DFT results

* Hf$_2$Be$_3$ (space group Cmcm): derived from VASP (r²SCAN) and from the RPA on formation and cohesion (on r²SCAN's orbitals) shift in formation energy E$_f$ on going from DFT to RPA 0.04 eV per atom
* ordered Hf$_{0.75}$Ti$_{0.25}$C (space group Pm$\bar{3}$m): DFT (r2SCAN) formation energy -1.01 eV per atom
* BiInSe$_3$ (space group P2$_1$/m): hybrid DFT (HSE06) computed band-gap energy 1.35 eV; vs experiment: BiInSe3 (alloy, R-3m): band gap = 0.85 eV (film, optical)
* MnFe$_4$Ge$_6$ (space group C2): DFT (r2SCAN) formation energy 0.10 eV per atom
* Hf$_4$C$_2$O (space group C2/m): DFT (r2SCAN) bulk modulus B 193 GPa
* cubic perovskite BaMoO$_3$: DFT (r2SCAN) computed band-gap energy 0.00 eV
* SrCaCu(PO$_4$)$_2$ (space group Cm): r²SCAN+U ρ 3.59 g/cm³, energy above the lowest-energy combination of other phases 11 meV atom⁻¹
* NaCdAs (space group P4/nmm): the relaxation of a second structure type (r²SCAN+rVV10) change in DFT band gap on going to the half-Heusler structure -0.31 eV, volume change on transformation to the half-Heusler structure -0.5 %
* Ag2MgGeS4 (space group Pmn21): hybrid DFT (HSE06) computed smallest direct gap 2.24 eV, computed band gap with SOC 2.23 eV
* zinc blende GaSb: r²SCAN+rVV10 computed smallest direct gap 0.52 eV; vs experiment: band gap = 0.73 eV (zincblende, 300 K)
* Mn$_2$Fe$_3$Al (space group P2/m): DFT-PBEsol average volume per atom 10.6 A^3/atom
* Mn$_2$HfO$_6$ (space group Pbcn): r²SCAN+U average volume per atom 9.8 A^3/atom